{"formula": "LiKMoSe4", "sg": "#82", "xc": "PBEsol", "atomic volume [Å^3/atom]": 37}
{"formula": "TiAu3", "sg": "#139", "xc": "rMS-RPBEl", "atomic volume [Å^3/atom]": 17}
{"formula": "ordered Ge0.25Si0.75", "sg": "#51", "case": "under uniaxial strain of +1% in the [100] direction", "xc": "LDA", "atomic volume [Å^3/atom]": 20}
{"formula": "HfZrSnTe6", "sg": "P3m1", "xc": "rev-vdW-DF2", "atomic volume [Å^3/atom]": 32}
{"formula": "TaNiGa", "sg": "#216", "case": "-2% (001) biaxial strain", "xc": "HSE06", "atomic volume [Å^3/atom]": 15}
{"formula": "ordered Mg0.75Cd0.25Ge2", "sg": "#166", "xc": "HISS", "atomic volume [Å^3/atom]": 21}
{"formula": "Ta2Ti3Mn", "sg": "R-3m", "xc": "r2SCAN+rVV10", "atomic volume [Å^3/atom]": 16}
{"formula": "Nb2Pt", "sg": "I4/mcm", "case": "at 9 GPa", "xc": "HSE06", "atomic volume [Å^3/atom]": 17}
{"formula": "La6Cu3Ni", "sg": "Amm2", "case": "+1% uniaxial strain along [010]", "xc": "HSE06", "atomic volume [Å^3/atom]": 27}
{"formula": "Ca2AuBi", "sg": "Fm-3m", "xc": "r2SCAN", "atomic volume [Å^3/atom]": 27}
{"formula": "ordered Hf2In0.5Al0.5", "sg": "#187", "xc": "PBEsol", "atomic volume [Å^3/atom]": 20}
{"formula": "Zn2SnPbSb4", "sg": "#82", "xc": "PBEsol", "atomic volume [Å^3/atom]": 32}
{"formula": "ZrSnPtS4Se2", "sg": "Cm", "xc": "rev-vdW-DF2", "atomic volume [Å^3/atom]": 23}
{"formula": "Cu3Ag", "sg": "I4/mmm", "xc": "WC", "atomic volume [Å^3/atom]": 13}
{"formula": "Co2C", "sg": "Pnnm", "experiment": "volume = 9.38 Å³/atom (diffraction)", "xc": "MACE-MPA-0 (machine-learned potential)", "atomic volume [Å^3/atom]": 9}
{"formula": "ordered ZrAgAl0.75Ga0.25", "sg": "#44", "xc": "r2SCAN", "atomic volume [Å^3/atom]": 19}